Task: estimate the LDA result for monoclinic HgAu$_2$SiSTeSe$_2$ (space group Cm, no. 8) (remark: doubtful: it includes the strain energy of another functional's geometry).
Answer: E$_{mix}$ (ref. Au$_2$HgSiSSe$_3$ and Au$_2$HgSiSTe$_3$, both Cm) 1.188 meV atom⁻¹

Q: What does PET-MAD-S 1.6 (machine-learned potential) give for orthorhombic RuTaSi (space group Pnma, no. 62)?
A: The polycrystalline shear modulus in the Voigt-Reuss-Hill approximation is 76.64 GPa, the VRH Young's modulus is 205.2 GPa, the Poisson's ratio ν$_H$ in the Hill approximation is 0.339, the polycrystalline P-wave velocity is 5.158 km/s, the polycrystalline shear wave velocity is 2.546 km/s and the θ$_D$ from elastic constants is 348.8 K.
As measured, RuTaSi (orthorhombic TiFeSi type, Ima2) has a Debye temperature of 296 K (ceramic, calorimetric, low-temperature specific heat).

Q: What does r2SCAN give for tetragonal gallium(II) sulfide (space group I4/mcm, no. 140)?
A: The E$_{form}$ is -0.54 eV per atom.
Measurements on GaS (P63/mmc) find a formation enthalpy of -46.4 kcal/mol (298 K, combustion calorimetry).

Task: estimate the r2SCAN result for a neutral Ge-on-Si antisite in Ge3Si (space group P21/m) (32-atom cell).
Answer: average outward breathing displacement of the defect's nearest neighbours 0.039 Å and maximum displacement of a host atom from its unrelaxed position 0.041 Å

Task: estimate the HSE06 result for tetragonal Ta$_5$Sb$_4$ (space group I4/m, no. 87).
Answer: computed electronic band gap 0.00 eV

Q: What does r2SCAN+D4 give for the (101) surface of RaZnPF (space group P4/nmm) (7.6 Å film)?
A: The conduction band minimum below the vacuum level is 2.66 eV.

Task: estimate the r2SCAN+SOC result for cubic AuMoTi$_2$ (110) (space group Fm-3m, no. 225) (6.7 Å thick film).
Answer: workfunction 4.45 eV

Task: estimate the optB88-vdW result for Te substituting for As (TeAs) (site 3 of 3) in trigonal Al$_5$BN$_3$As$_3$ (space group P3m1, no. 156) (1 of 12 replaced).
Answer: near-Fermi-level density of states (DOS, window half-width ≈ 0.4 eV) 0.127 states/eV per atom

Task: estimate the LDA result for a neutral H vacancy (VH) in hexagonal cesium hydride (space group P6$_3$/mmc, no. 194) (36-atom host supercell, Cs-rich regime) (remark: doubtful: it includes the strain energy of another functional's geometry).
Answer: defect formation energy 0.47 eV

Task: estimate the HSE06 result for monoclinic Sn$_2$Te$_5$ (010) (space group C2/m, no. 12) (4.3 Å thick film).
Answer: VBM depth below vacuum 5.30 eV

Q: What does PBEsol give for a neutral N vacancy (VN) (site 1 of 2) in monoclinic Hf$_8$C$_2$N$_3$ (space group C2/m, no. 12) (26 atoms per supercell)?
A: The near-Fermi-level density of states (DOS, window half-width ≈ 0.4 eV) is 0.509 states/eV per atom.

Task: estimate the HSE06 result for a neutral Bi vacancy (VBi) (site 2 of 2) in rhombohedral FeBi$_2$TiO$_6$ (space group R3, no. 146) (30 atoms per supercell).
Answer: total magnetization of the cell 15 μB and highest spin moment of any atom 4.181 μB

Q: What does PBEsol give for orthorhombic ordered SrSe$_{0.25}$Te$_{0.75}$ (space group Cmmm, no. 65)?
A: The θ$_D$ from elastic constants is 221.5 K.

Task: estimate the r2SCAN+SOC result for tetragonal Ti$_5$Te$_4$ (110) (space group I4/m, no. 87) (21.4 Å thick film).
Answer: workfunction 3.76 eV

Task: estimate the r2SCAN result for a neutral Si vacancy (VSi) in tetragonal Ru$_2$LaSiAs (space group I4mm, no. 107) (25 atoms per supercell).
Answer: average outward breathing displacement of the defect's nearest neighbours 0.041 Å and maximum displacement of a host atom from its unrelaxed position 0.058 Å

Task: estimate the r2SCAN+D3(BJ) result for a neutral Mg-on-Sn antisite in MgSn2O3 (space group Pmmn) (24-atom cell, from the pure elements).
Answer: defect formation energy -2.11 eV

Task: estimate the HSE06 result for Cl substituting for Br (ClBr) (site 2 of 2) in monoclinic TaRb$_2$F$_2$Br$_4$ (space group C2/m, no. 12) (1 of 16 replaced).
Answer: near-Fermi-level density of states (DOS, window half-width ≈ 0.4 eV) 0.289 states/eV per atom

Task: estimate the PET-OMat-S (machine-learned potential) result for tetragonal CoRh$_2$Cr (space group I4/mmm, no. 139).
Answer: bulk elastic modulus 121 GPa

Q: What does HSE06 give for P substituting for Te in Sc4As3Te (space group Cmmm) (1 in 4)?
A: The near-Fermi-level density of states (DOS, window half-width ≈ 0.4 eV) is 0.191 states/eV per atom.

Task: estimate the HISS result for monoclinic Ni$_3$PtPd (space group Pm, no. 6).
Answer: computed electronic band gap 0.00 eV

Q: What does N12 give for tetragonal ordered Ta$_2$W$_{0.5}$Mo$_{0.5}$ (110) (space group P4/mmm, no. 123) (6.8 Å thick film)?
A: The workfunction is 4.43 eV.

Q: What does HSE06 give for tetragonal ordered Ti$_2$Mo$_{0.5}$W$_{0.5}$Cr$_3$ (space group I4/mmm, no. 139) (remark: doubtful: a missing or small moment may come from starting with too little spin, or none)?
A: The near-Fermi-level density of states (DOS, window half-width ≈ 0.4 eV) is 1.037 states/eV per atom and the highest Γ-point phonon frequency of the simulation cell is 304.0 1/cm.

Q: What does SevenNet-l3i5 (machine-learned potential) give for orthorhombic GaSrP (001) (space group Pnma, no. 62) (8.7 Å thick film)?
A: The surface energy per unit area is 0.56 J/m2.

Q: What does PBEsol give for Nb3Ru4Al (space group P4/mmm)?
A: The bulk elastic modulus is 241 GPa.

Q: What does MACE-MPA-0 (machine-learned potential) give for orthorhombic Ti$_3$Se (010) (space group Cmcm, no. 63) (9.4 Å thick film)?
A: The surface energy per unit area is 1.53 J/m2.

Q: What does r2SCAN give for triclinic La$_6$GeP$_2$Te$_3$ (space group P-1, no. 2)?
A: The cell length a is 4.423 Å, the b lattice parameter is 9.036 Å and the lattice parameter c is 10.06 Å.

Task: estimate the HSE06 result for Na substituting for Ca (NaCa) in monoclinic MoCa$_2$O$_5$ (space group C2, no. 5) (1 of 8 replaced).
Answer: computed widest band gap in the vicinity of the Fermi level 2.628 eV, computed ε(lowest unoccupied) − ε(highest occupied) 2.628 eV, total magnetization of the cell 1 μB and highest spin moment of any atom 0.576 μB

Task: estimate the r2SCAN result for tetragonal AlPt$_2$CaGe (space group P4/nmm, no. 129).
Answer: E$_{form}$ -0.99 eV per atom

Q: What does PBEsol give for Fe substituting for B (FeB) in tetragonal magnesium boron nitride (space group P4/mmm, no. 123) (1 of 8 replaced)?
A: The energy of substitution is 3.28 eV.

Q: What does evGW@r2SCAN give for Te substituting for Se (TeSe) (site 2 of 5) in monoclinic ordered Hg$_{0.4}$Zn$_{0.6}$Se (space group Cm, no. 8) (1 of 15 replaced)?
A: The computed widest band gap in the vicinity of the Fermi level is 0.899 eV and the computed ε(lowest unoccupied) − ε(highest occupied) is 0.899 eV.

Q: What does SevenNet-0+D3(BJ) (machine-learned potential) give for monoclinic ordered Hf$_{0.5}$Zr$_{0.5}$Mo$_2$O$_8$ (space group Pm, no. 6)?
A: The polycrystalline shear modulus in the Voigt-Reuss-Hill approximation is 20.98 GPa, the VRH Young's modulus is 55.50 GPa, the highest Γ-point phonon frequency of the simulation cell is 977.1 1/cm, the E$_{mix}$ (ref. ZrMo$_2$O$_8$ and HfMo$_2$O$_8$, both Pmn21) is 0.127 meV atom⁻¹, the Poisson's ratio ν$_H$ in the Hill approximation is 0.323 and the polycrystalline P-wave velocity is 4.641 km/s.

Q: What does optPBE-vdW give for the (100) surface of SrZnO2 (space group Pna21) (9.4 Å film) (remark: doubtful: it includes the strain energy of another functional's geometry)?
A: The surface energy per unit area is 0.82 J/m2.